{"formula": "Zn₂MoO₄(SeO₃)", "sg": "#4", "xc": "LAK", "atomic volume [Å3/atom]": 14.2, "measured": "volume 13.87 Å³/atom (293 K, diffraction)"}
{"formula": "ZrSiS", "sg": "P4/nmm", "xc": "vdW-DF2", "atomic volume [Å3/atom]": 18.5, "measured": "volume 16.86 Å³/atom (diffraction)"}
{"formula": "tetragonal Mo₅Si₃", "xc": "DFT-PBE", "atomic volume [Å3/atom]": 14.4, "measured": "volume 14.17 Å³/atom (diffraction)"}
{"formula": "RhGa₃", "sg": "#136", "xc": "RPBE", "atomic volume [Å3/atom]": 18.4, "measured": "RhGa3 (Cmc21): volume 15.56 Å³/atom (diffraction)"}
{"formula": "full-Heusler Ru₂VGe", "xc": "rev-vdW-DF2", "atomic volume [Å3/atom]": 13.5}
{"formula": "KCu₄AsS₄", "sg": "#4", "xc": "revPBE+D3", "atomic volume [Å3/atom]": 18.2, "measured": "volume 19.65 Å³/atom (293 K, diffraction)"}
{"formula": "NaH₃Se₂O₆", "sg": "#14", "xc": "DFT-PBEsol", "atomic volume [Å3/atom]": 11.8}
{"formula": "orthorhombic As₂O₅", "xc": "LAK", "atomic volume [Å3/atom]": 12.4, "measured": "volume 12.07 Å³/atom (diffraction)"}
{"formula": "LiGaS₂", "sg": "#33", "xc": "hybrid DFT (HSE06)", "atomic volume [Å3/atom]": 20.2, "measured": "volume 19.90 Å³/atom (diffraction)"}
{"formula": "Bi₂Ge₃O₉", "sg": "#176", "xc": "DFT (LDA)", "atomic volume [Å3/atom]": 14.2, "measured": "volume 14.86 Å³/atom (diffraction)"}
{"formula": "Na3WO4Cl", "sg": "P4/nmm", "xc": "DFT-PBEsol", "atomic volume [Å3/atom]": 16.6, "measured": "volume 16.83 Å³/atom (293 K, diffraction)"}
{"formula": "γ-CuBr", "xc": "PBE+D3", "atomic volume [Å3/atom]": 22.3, "measured": "volume 23.03 Å³/atom (diffraction)"}
{"formula": "CsCl-type TlBr", "xc": "DFT-PBEsol", "atomic volume [Å3/atom]": 30.0, "measured": "volume 31.52 Å³/atom (diffraction)"}
{"formula": "hydroxyl topaz (Al₂SiO₄(OH)₂)", "sg": "#62", "xc": "optB86b-vdW", "atomic volume [Å3/atom]": 8.2}
{"formula": "NaSb", "sg": "#14", "xc": "DFT (r2SCAN)", "atomic volume [Å3/atom]": 29.9, "measured": "volume 29.80 Å³/atom (diffraction)"}
{"formula": "D03 Fe₃Ga", "xc": "DFT (LDA)", "atomic volume [Å3/atom]": 10.9, "measured": "Fe3Ga (Pm-3m): volume 12.45 Å³/atom (diffraction)"}